Simulation summary

We ran r²SCAN on Ta3MoC4 (Pm-3m) and found that its calculated band-gap energy is 0.00 eV. We ran HSE06 on orthorhombic BaSrScAlPo5 (Cmc21) and found that its calculated band-gap energy is 1.36 eV. When monoclinic TiSi2O6 (C2/c) is calculated with r²SCAN+rVV10, the calculated band-gap energy is 3.88 eV. We ran r²SCAN+rVV10 on orthorhombic LiBC3 (Pmm2) and found that its calculated band-gap energy is 0.00 eV. When cubic Rh2NiGe (Fm-3m) is calculated with r²SCAN, the calculated band-gap energy is 0.00 eV. When monoclinic ordered Rb0.5Li0.5F (C2/c) is calculated with DD-r²SCANH with spin-orbit coupling, the calculated band-gap energy is 12.37 eV. When rhombohedral Cd5O2(OH)6 (R-3m) is calculated with HSE06, the calculated band-gap energy is 2.15 eV. We ran HSE06 on rhombohedral TlCuRh2Se4 (R3m) and found that its calculated band-gap energy is 0.23 eV. Experiment gives BiRhO3 (Pnma) a band gap of 1.3 eV (powder, diffuse reflectance). When rhombohedral BiRhO3 (R-3) is calculated with r²SCAN, the calculated band-gap energy is 1.20 eV. When cubic LiLu2Ru (Fm-3m) is calculated with r²SCAN, the calculated band-gap energy is 0.00 eV. In experiments on PbHfO3 (perovskite, Pbam), the band gap is 3.4 eV (optical measurement). When orthorhombic PbHfO3 (Pna21) is calculated with HSE06, the calculated band-gap energy is 3.88 eV. When trigonal SrHg2F6 (P-3m1) is calculated with r²SCAN, the calculated band-gap energy is 2.38 eV. When PbIF (P4/nmm) is calculated with HSE06+D3, the calculated band-gap energy is 2.48 eV. When orthorhombic Ba4SbI5 (Immm) is calculated with HSE06, the calculated band-gap energy is 1.96 eV. When rhombohedral TlLuS2 (R-3m) is calculated with r²SCAN+rVV10, the calculated band-gap energy is 1.38 eV. We ran HSE06 on tetragonal Cd2Al2S5 (P-4) and found that its calculated band-gap energy is 3.36 eV. We ran r²SCAN on PrCo2In (Pmma) (remark: 4f levels left out) and found that its calculated band-gap energy is 0.00 eV. We ran r²SCAN+rVV10 on monoclinic LaBO3 and found that its calculated band-gap energy is 4.79 eV. We ran r²SCAN+rVV10 on tetragonal RbNdTe4 (P4/nbm) (remark: 4f levels left out) and found that its calculated band-gap energy is 0.45 eV. We ran HSE06 on trigonal TlThSbO6 (P312) and found that its calculated band-gap energy is 3.85 eV. We ran HSE06 on rhombohedral Li2Ce4N4S3 (R3m) and found that its calculated band-gap energy is 2.04 eV. Experiment gives Be2SiO4 (R-3) a band gap of 8.5 eV (single crystal, 300 K, estimate from VUV reflection and luminescence excitation spectra). We ran GGA-PBEsol on Be2SiO4 (I-42d) and found that its calculated band-gap energy is 5.89 eV. We ran r²SCAN+rVV10 on orthorhombic Th3Si5Te (Ama2) and found that its calculated band-gap energy is 0.00 eV. When orthorhombic MgPoO3 (Pnma) is calculated with HSE06, the calculated band-gap energy is 4.22 eV. When trigonal Sc2CF2 (P-3m1) is calculated with r²SCAN, the calculated band-gap energy is 1.25 eV. We ran HSE06 on rhombohedral RbInO2 (R-3m) and found that its calculated band-gap energy is 3.62 eV. When Li2GeMoO6 (R3) is calculated with HSE06, the calculated band-gap energy is 3.77 eV. When Sc2O3 (Ia-3) is measured, the band gap is 6.0 eV (approximate). When trigonal Sc2O3 (P-3m1) is calculated with r²SCAN, the calculated band-gap energy is 3.94 eV. We ran HSE06+D3 on monoclinic ZrSnS4 (P2/m) and found that its calculated band-gap energy is 0.59 eV. We ran HSE06 on PbHgF6 (R-3) and found that its calculated band-gap energy is 3.11 eV. In the lab, MgTiO3 (R-3) shows a band gap of 3.7 eV (298 K). We ran r²SCAN on ilmenite MgTiO3 and found that its calculated band-gap energy is 4.06 eV. When K2BaO2 (R-3m) is calculated with HSE06, the calculated band-gap energy is 2.74 eV.